## MnFeIr2Co2In2 (P-4m2), P-4m2 order with 100% unlike pairs
DFT (r2SCAN) results
net spin moment: 1.24 μB/atom

## Li2HgGeS3Se (Cc)
DFT-PBEsol results
atomic volume: 22.2 Å³/atom

## Co3Al (P4/mmm)
HSE03 results
computed energy gap: 0.00 eV

## hexagonal iron monogermanide
HSEsol results
net spin moment: 1.30 μB/atom
measured: FeGe (B20, P213): saturation moment per atom = 0.5 μB (bulk, field-saturated helimagnet)

## C14H24N2NiO15P4 (No. 15), (001) biaxial strain, ε_∥ = +2%, ε_⊥ = 0
DFT (LDA) results
maximum site-projected spin moment: 1.534 μ_B

## ZrPt3 (No. 139)
optB88-vdW results
computed energy gap: 0.00 eV

## TaMoFe4 (No. 164)
MACE-MPA-0 (machine-learned potential) results
modulus of rigidity (Hill average): 76.17 GPa
polycrystalline Young's modulus (Hill): 201.8 GPa
elastic stiffness constant C11: 289.4 GPa
elastic stiffness constant C12: 134.6 GPa
elastic stiffness constant C13: 137.5 GPa
elastic stiffness constant C33: 335.3 GPa

## Sr3B2O6 (No. 167)
DFT-PBEsol results
computed energy gap: 4.55 eV

## Cd8S3Se4Te (No. 123)
PET-OMat-S (machine-learned potential) results
heat of formation: -0.44 eV per atom

## LiAlS2 (I-42d)
hybrid DFT (HSE06) results
lowest optical-branch frequency at the BZ center (negative for an imaginary mode): 138.3 cm^-1

## Y4SnBiS2 (No. 10)
PET-OMAD-S (machine-learned potential) results
atomic volume: 24.7 Å³/atom

## Al6GaP4As3 (No. 160), (0001) biaxial strain, ε_∥ = +1.6%, ε_⊥ = 0
DFT-PBEsol results
computed energy gap: 1.09 eV

## WMoO6 (No. 156), ordered P3m1 structure with 33% unlike-atom pairs
PET-OMAD-S (machine-learned potential) results
atomic volume: 14.0 Å³/atom

## BaZrN2 (No. 166)
hybrid DFT (HSE06) results
remark: without LO-TO splitting
highest optical phonon frequency at Γ: 592 cm^-1

## Sc4AuAg2Al (No. 166), lattice fixed to that of Sc4AuAg2In
DFT (LDA) results
density of states within about 0.2 eV of the Fermi energy: 0.921 states/eV per atom

## α-vanadia
HSE06+D3(BJ) results
atomic volume: 12.5 Å³/atom
measured: volume = 12.80 Å³/atom (292 K, diffraction)